Calculated properties

Formula  Symmetry  Case  Functional  Remark  Result  expt.
Ti2HfSiO8  Pmmn  in the HfSn2SiO8 lattice  HSE06  -  calculated minimum direct band gap 3.106 eV; median ħω of optical transitions 7.860 eV  -
Hf8Ru3Zn  P4/mmm  -  BEEF-vdW  -  ΔEf -0.4 eV per atom  -
NaBa2O6Br  Fm-3m  on the lattice of NaBa2O6I  PBEsol  -  wavenumber of the lowest-lying optical phonon at the Brillouin zone centre (negative if imaginary) 69.52 cm^-1; birefringence Δn (ne − no) 0.000  -
ordered Mg0.5Cd0.5Te  Amm2  -  PBEsol  -  calculated band gap 1.4 eV  -
BiNiZr2P  P6_3/mmc  -  MACE-MPA-0 (machine-learned potential)  without LO-TO splitting  highest phonon wavenumber at q = 0 (without LO–TO splitting) 412 cm^-1  -
Y2Zn3O6  R3m  -  GW (G0W0 from HSE06)  -  calculated minimum direct band gap 3.550 eV  -
Ti2AlC MAX phase  P63/mmc  -3% uniaxial strain along [1-100]  r2SCAN  -  V/N 14 Å³/atom  -
Cu2NiCo3  P4mm  -0.5% biaxial strain parallel to (001)  r2SCAN  -  net magnetization 1.0 μ_B/atom  -
TiAg2N2  P-3m1  -  SevenNet-0 (machine-learned potential)  -  V/N 13 Å³/atom  -
antifluorite Mg2Si  -  +0.8% strain applied along the [111] axis  PBEsol  -  V/N 21 Å³/atom  unstrained Mg2Si (Fm-3m): volume = 21.22 Å³/atom (diffraction)
Ag2HgSiSeTe3  P1  -  EV93  -  average electron effective mass 0.24 m_e  -
Zn2Be2MgS5  R3m  -2% biaxial strain parallel to (10-10)  SevenNet-l3i5 (machine-learned potential)  -  V/N 18 Å³/atom  -
VCa2O4  Pbam  AFM, alternating (010) planes  sX-LDA  -  calculated minimum direct band gap 4.010 eV; largest on-site spin moment 1.132 μB  -
ordered GaSb0.25As0.75  P6_3mc  -  PET-OMat-S (machine-learned potential)  -  K0 51 GPa  -
W2NiCoP4  P-3m1  -  SevenNet-0 (machine-learned potential)  -  elastic constant C44 87.90 GPa; ν_VRH 0.400  -
In3Ru  P4_2/mnm  -  SevenNet-0 (machine-learned potential)  -  K0 72 GPa  -
FeBaN3  Pmc2_1  -  vdW-DF-C09  -  D(E) averaged from about 0.2 eV below to about 0.2 eV above EF 0.285 states/eV per atom  -
Al4NPAs2  P-4m2  -  HSE12s  -  calculated minimum direct band gap 1.403 eV  -
Ag2SrGeS3Se  P2_1  -  PBEsol  -  energy difference ΔE with respect to the P1 ordered configuration -0.634 meV per atom  -
SnSiP2  I-42d  -  PBEsol  -  D(E) averaged from about 0.2 eV below to about 0.2 eV above EF 0.120 states/eV per atom  -
AsCl5  C2/m  at 0.5 GPa  r2SCAN+D3(BJ)  doubtful  directionally averaged hole effective mass (harmonic mean) 1.522 m_e  -
TmCsO2  R-3m  -  HSE06  -  calculated band gap 0.0 eV  -
SnIn2S  Pmm2  -  PBEsol  -  V/N 31 Å³/atom  -
Mn2TaP2  I4/mmm  in the ZrMn2P2 lattice  HSE06  -  calculated band gap 0.0 eV  -